Computed values

With r2SCAN, we obtain for Mg₄V₃O₁₀(AsO₄) in Cm a net spin moment of 0.00 μB/atom. With HSE06, we obtain for cubic cesium silver indium chloride a computed E_g of 2.37 eV. Calculations on AgReO₄ (silver perrhenate) in I4₁/a with r2SCAN yield a volume of 13.9 Å³ per atom. In experiments on it, the volume is 14.18 Å³/atom (297 K, diffraction). With r2SCAN+D4, we obtain for Hg2SCN in C2/m (remark: without LO-TO splitting) a highest Γ-point phonon frequency of 2119 cm^-1. With r2SCAN, we obtain for Li₅CuSn₂ in I4̄2d a lowest of the three principal plasma energies of 5.00 eV, a flat-surface absorptance averaged over the solar spectrum of 34 %, a quasi-static Q_LSPR (−ε_1/ε_2) at 633 nm of 1.78, an optical reflectance for 633 nm light of 64 %, a ΔR between polarizations at 633 nm of 2 points and a middle principal plasma frequency normalised by the highest of 0.87. With r2SCAN, we obtain for antiperovskite Rb3AuO in Pm-3m a net spin moment of 0.00 μB/atom. Calculations on NbAs₂S₂ in R3̄m with r2SCAN+D3 yield a volume of 21.0 Å³ per atom. Calculations on Hf₃InB in Pm3̄m with PBEsol yield a mass density of 11.63 g cm⁻³ and a DOS at E_F of 0.50 per eV per atom. With r2SCAN, we obtain for NaTl₂Sn in P4/mmm a net spin moment of 0.00 μB/atom. With r2SCAN, we obtain for Na₂TeO₃ (sodium tellurite) in Cc a formation energy from the elements of -1.61 eV per atom. As measured, Na2TeO3 (P21/c) has a formation enthalpy of -1003 kJ/mol. With r2SCAN+rVV10, we obtain for hexagonal sodium antimonide in P6₃/mmc a net spin moment of 0.00 μB/atom. With r2SCAN+rVV10, we obtain for Sr₃Ru(CN)₄ in Cm a frequency of the lowest-lying optical mode of 61 cm^-1, a maximum phonon frequency ω_max at Γ (with NAC) of 1938 cm^-1, a total hyperbolic bandwidth of 447 cm^-1 and a lowest IR-active phonon frequency of 61 cm^-1. With r2SCAN, we obtain for Li₂RuZn in Pmmm a net spin moment of 0.00 μB/atom. With perturbation theory (r2SCAN), we obtain for BeO in Pbam (temperature: 300, bands: hse06, carriers: holes, doping: 19) a high-frequency dielectric constant used as input to AMSET of 2.9. Calculations on Cs₃Zr₄Se₈ in R3̄m with r2SCAN+rVV10 yield a free-carrier plasma frequency along the direction where it is highest of 3.58 eV and a plasma frequency anisotropy ω_p,mid/ω_p,min of 4.5. Calculations on BaGa₂Te₄ in Cccm with HSE06 yield a computed smallest direct gap of 1.41 eV.